fcc cobalt metal (110) surface, d_slab = 8.7 Å
functional: PBE
calculated bandgap: 0.00 eV
lab value: bulk Co (A1, Fm-3m): band gap = 0 eV (metallic, no gap)

boron nitride in P-6m2, No. 187, free-standing 2D crystal, thickness 1 layer
functional: HSEsol
calculated bandgap: 5.74 eV
lab value: BN (P-6m2): optical gap = 5.83 eV (film, 1 layer, UV-vis absorption)

FeB-type MnB in Pnma, (001) surface, 6.1 Å film
functional: r2SCAN
calculated bandgap: 0.00 eV
lab value: bulk MnB (Pnma): band gap = 0 eV (a metal, no gap)

InN in F-43m
functional: RPBE
calculated bandgap: 0.00 eV
lab value: band gap = 0.61 eV (zincblende, direct)

GaAl5As6 in Pmm2, No. 25
functional: GW (G0W0 from PBE)
calculated bandgap: 1.97 eV

SiGe (001) surface in C2/m, No. 12, d_slab = 10.2 Å, hydrogen termination
functional: PBE0@PBE
calculated bandgap: 2.50 eV
lab value: Si0.5Ge0.5 (alloy, amorphous): optical gap = 1.43 eV (film, hydrogenated a-Si,Ge:H, about 50 at.% Ge, magnetron sputtered, Tauc plot)

monoclinic disilver carbonate
functional: HSE06@PBE
calculated bandgap: 1.82 eV
lab value: band gap = 2.5 eV (monoclinic)

TaVMo2O11 in R3m, No. 160
functional: HSE06
calculated bandgap: 2.44 eV

NaO3Cl (001) surface in P21/m, No. 11, d_slab = 12.4 Å
functional: PBEsol
calculated bandgap: 5.01 eV

CdZnSSe in P3m1, No. 156
functional: PBEsol
calculated bandgap: 0.49 eV
lab value: Cd0.5Zn0.5S0.5Se0.5 (wurtzite, P63mc): band gap = 2.43 eV (film, 300 K, optical transmission)

BaSrH3NO6 in P-6
functional: HSEsol
calculated bandgap: 4.45 eV

Ta4WC5 (010) surface in Immm, No. 71, d_slab = 4.4 Å
functional: PBE
calculated bandgap: 0.00 eV

dialuminum triselenide in Cc, No. 9
functional: LDA
calculated bandgap: 1.72 eV
lab value: band gap = 3.1 eV

α-elemental tin (111) surface in Fd-3m, No. 227, d_slab = 7.6 Å, hydrogen termination
functional: r2SCAN
calculated bandgap: 0.51 eV
lab value: bulk Sn (α, Fd-3m): band gap = 0.0 eV (300 K)

NaKCl2 in P4/mmm, No. 123
functional: HSE06
calculated bandgap: 6.10 eV

Sn2SeTe in C2/m, No. 12, free-standing 2D crystal, thickness 1 layer
functional: HSE06@PBE
calculated bandgap: 0.99 eV

ScNbSi2 (010) surface in Pmc21, No. 26, d_slab = 10.4 Å
functional: LDA
calculated bandgap: 0.00 eV

PbTiCl3I3 in P3
functional: GLLB-SC
calculated bandgap: 2.11 eV

NaCl-type barium monotelluride (110) surface, d_slab = 7.5 Å
functional: PBEsol
calculated bandgap: 0.87 eV

SnGe2SeTe2 (11-20) surface in P3m1, No. 156, d_slab = 4.2 Å
functional: PBE
calculated bandgap: 0.83 eV

Sn3Ge5S4Se4 in Pm, No. 6
functional: PBE0@PBE
calculated bandgap: 1.83 eV

LuN in Fm-3m, (001) surface, 9.4 Å film
functional: PBEsol
remark: doubtful: the gap is so narrow that the bands may be crossed or inverted
calculated bandgap: 0.14 eV
lab value: bulk LuN (rock-salt, Fm-3m): band gap = 1.6 eV

CdZnO2 in P3m1, No. 156
functional: HSE06
calculated bandgap: 1.48 eV

HfZrO4 in I-4m2
functional: HSE06@PBE
calculated bandgap: 5.98 eV